Computed values

Formula & Space group & System & Functional & Remark & Average electron effective mass [m0] & experiment \\
\hline
orthorhombic Li3BiO4 & Pmn2_1 & - & RPBE & - & 0.61 & - \\
tetragonal KNiPS4 & P4_2/mnm & - & TPSS & - & 1.06 & - \\
zinc-blende aluminum nitride & - & at 3 GPa & PBEsol & - & 0.36 & - \\
orthorhombic Cs2Ni3P2I2 & Fmm2 & +1% biaxial strain in the (100) plane, other dimensions held & PBEsol & - & 0.78 & - \\
cubic CaSO4 (calcium sulphate) & F-43m & at 2 GPa & PBEsol & - & 0.71 & - \\
wurtzite zinc sulphide & - & - & WC & - & 0.17 & electron mass = 0.28 m_e (experimental value quoted from Madelung's 1992 compilation) \\
B3AlP4 & Cm & - & r2SCAN & - & 0.35 & - \\
rhombohedral Bi2FeAlO6 & R3 & +3% biaxial strain in the (0001) plane, other dimensions held & PBEsol & not the ground state; doubtful: two programs disagree under PBEsol & 5.15 & - \\
Ti2SSe3 & - & 2D sheet, on the lattice of Sn2SSe3 & r²SCAN+rVV10 & doubtful & 1.26 & - \\
PbHg3Zn2S6 & P3m1 & - & PBE & doubtful: the gap is so narrow that the bands may be inverted & 0.09 & - \\
Bi4Sb2Se9 & - & 2D sheet & PBEsol & - & 0.11 & - \\
rhombohedral KNCO & R3m & - & PBEsol & - & 0.67 & - \\
rhombohedral In3AlO6 & R3 & +1% biaxial strain in the (11-20) plane & r2SCAN & - & 0.23 & - \\
Sn3SO6 & Cmcm & on the lattice of Pb3SO6 & rev-vdW-DF2 & - & 0.98 & - \\
Sr2ZrO4 & Pbam & +0.5% biaxial strain in the (010) plane & PBE & - & 0.72 & - \\
monoclinic SnWO5 & Pm & +1.6% biaxial strain in the (001) plane & PBEsol & doubtful & 0.56 & - \\
trigonal HfS2 (hafnium disulphide) & P-3m1 & on the lattice of HfSe2 & rev-vdW-DF2 & - & 0.72 & - \\
tetragonal LiCrPO4 & I-4 & - & PBEsol & - & 2.30 & - \\
ScAlO3 & R3c & - & PW91 & - & 3.36 & - \\
CdGa2S4 & Fd-3m & +2.4% uniaxial strain along [001] & mBJ & - & 0.49 & unstrained CdGa2S4 (I-4): electron mass = 0.21 m_e (single crystal, along c, 10 K, analysis of measured exciton spectra) \\
orthorhombic BN (boron nitride) & Fmm2 & -2.4% uniaxial strain along [100] & r²SCAN+rVV10 & - & 0.45 & - \\
trigonal PbSc4Te7 & P-3m1 & - & rev-vdW-DF2 & - & 0.75 & - \\
GaCl3 & - & sheet & LDA & - & 1.43 & - \\
monoclinic CuGaSi2O6 & C2/c & - & PBEsol & - & 0.63 & - \\
rhombohedral GaB4N5 & R3m & - & r²SCAN+rVV10 & - & 0.49 & - \\
orthorhombic Au2SO4 (gold(I) sulfate) & Fddd & - & r²SCAN+D4 & - & 0.78 & - \\
monoclinic Ga2AlPAs2 & Pm & -2% biaxial strain in the (001) plane & PBE & - & 0.17 & - \\
triclinic In2Ga3AsN4 & P1 & +1.6% uniaxial strain along [001] & PBEsol & doubtful: the gap is so narrow that the bands may be inverted & 0.03 & - \\
monoclinic Ge2STe & Cm & -1% biaxial strain in the (001) plane & PBE & doubtful & 0.20 & - \\
SnSi2O6 & C222 & on the lattice of Si2GeO6 & PBEsol & - & 0.63 & - \\
monoclinic Si5GeN8 & Pm & +1.5% uniaxial strain along [100] & LDA & doubtful & 0.71 & - \\
trigonal HfSnS4 & P-3m1 & at 1 GPa & PBE+D3(BJ) & - & 0.44 & - \\